Calculated properties

monoclinic H4 Na1 O5 P1 (P2₁/m) was studied in DFT (PBEsol) (remark: doubtful), where its hole effective mass (harmonic mean over directions) equals 7.731 m0. Within DFT (PBE), the V_{N}⁰ defect (site 5 of 6) in monoclinic Al6 N8 Si1 Zn1 (Pm) (relative to the pure elements, supercell of 32 atoms) is found to have a defect formation energy of 5.69 eV. The Nb_{Ta} defect (next to 7 Ge and 3 Si) in monoclinic Ge5 Si1 Ta3 (C2) (substituted fraction x = 1/9) was studied in MACE-MPA-0 (machine-learned potential), where its substitution energy equals -0.35 eV. The Oᵢ⁰ defect in tetragonal Fe (I4/mmm) (32-atom supercell) was studied in DFT (PBE), where its maximum change in position of a host atom equals 0.154 angstrom. Within BLYP, the (110) face of zinc-blende AlAs (6.1 Å slab) is found to have a calculated band gap of 0.49 eV. In the lab, bulk AlAs (zincblende, F-43m) shows a band gap of 2.15 eV (300 K, indirect). orthorhombic Mo1 Re1 S2 Te2 (Imm2) was studied in r2SCAN meta-GGA, where its lattice parameter a equals 7.014 angstrom, its unit-cell edge length b equals 7.348 angstrom and its c-axis length equals 10.33 angstrom. The (110) face of tetragonal ordered In₀.₅Al₀.₅Sb (I4̄2d) (6.7 Å slab) was studied in DFT (PBEsol), where its IP equals 4.81 eV. The (100) face of tetragonal ordered In₀.₂₅Ga₀.₂₅Al₀.₅N (I4̄) (11.5 Å slab) was studied in HSE06@PBE, where its EA equals 4.23 eV. A (001) film of HfTa2C3 (about 10 Å thick ({110} on the underlying cubic axes), with W for the outermost Ta) was studied in WC, where its workfunction equals 4.79 eV. orthorhombic Ni1 Pd1 Si2 (Pmc2₁) was studied in DFT (PBEsol), where its atomic volume equals 13.2 Å³ per atom. Within DFT (PBEsol), monoclinic Ge1 Hf1 N4 Si1 (Cc) is found to have a maximum zone-centre phonon frequency ω_max of the modelled cell of 886.2 cm⁻¹ and a hole effective mass (harmonic mean over directions) of 1.453 m0. Within DFT (PBE), the In_{Al} defect (site 2 of 3) in tetragonal Al3 Ge1 Hf8 (P422) (substituted fraction x = 1/6) (remark: doubtful: it includes the strain energy of another functional's geometry) is found to have a substitution energy of 0.92 eV. orthorhombic Hf1 O4 Sn1 (Cmmm) was studied in HSE06@PBE, where its calculated band gap equals 4.37 eV. The (100) face of Mn₂AlB₂ MAB phase (Cmmm) (10.1 Å slab) was studied in DFT (PBE), where its mean NN distance equals 2.008 angstrom, its slab thickness between the outermost nuclei equals 8.839 angstrom and its separation of the closest pair of atoms equals 1.745 angstrom. monoclinic ordered W₀.₅Mo₀.₅S₂ (Cm) was studied in PBE+D3(BJ), where its lattice parameter a equals 12.15 angstrom, its unit-cell edge length b equals 3.155 angstrom, its c-axis length equals 5.466 angstrom, its D_calc equals 6.541 g/cc, its mean NN distance equals 2.402 angstrom and its conventional-cell β equals 98.63 deg. Within BLYP+D3, the (112̄0) face of trigonal ordered ZnS₀.₅Se₀.₅ (P3m1) (7.7 Å slab) is found to have an IP of 5.76 eV. The (001) face of orthorhombic O2 Ti1 (Pnma) (18.0 Å slab) was studied in r2SCAN meta-GGA, where its IP equals 6.88 eV. As measured, O2 Ti1 (P42/mnm) has an ionisation energy of 7.57 eV (single crystal, (001) face, UPS work function plus XPS valence-band edge). La4Ag8Mg3In (Pm-3m) was studied in DFT (PBE), where its enthalpy of formation equals -0.31 eV atom⁻¹. Within DFT (PBEsol), the (100) face of orthorhombic ordered Hf₀.₅Zr₀.₅As₂ (Pmn2₁) (3.7 Å slab) (remark: doubtful) is found to have a density of states N(E) averaged over approximately E_F ± 0.2 eV of 0.225 states/eV per atom. Within PET-MAD-S 1.6+D3(BJ) (machine-learned potential), rhombohedral In1 Sb1 Se1 Te2 (R3m) is found to have a K_0 of 34 GPa. The (010) surface of MgSi (P-1) (5.8 Å film) was studied in DFT (PBEsol), where its surface energy γ equals 0.79 J/m². A (101̄0)-cut slab of Pt1 Sn1 (around 7 angstroms thick, outermost tin swapped out for indium) was studied in optB88-vdW, where its density of states N(E) averaged over approximately E_F ± 0.2 eV equals 0.532 states/eV per atom. Within DFT (PBEsol), a (100) film of Pd3In (about 8 Å thick ({110} on the underlying tetragonal axes), with Tl for the outermost In) is found to have a density of states N(E) averaged over approximately E_F ± 0.2 eV of 0.627 states/eV per atom. orthorhombic Co1 Ni3 Si8 (Pmmm) was studied in LAK, where its density of states N(E) averaged over approximately E_F ± 0.4 eV equals 0.142 states/eV per atom.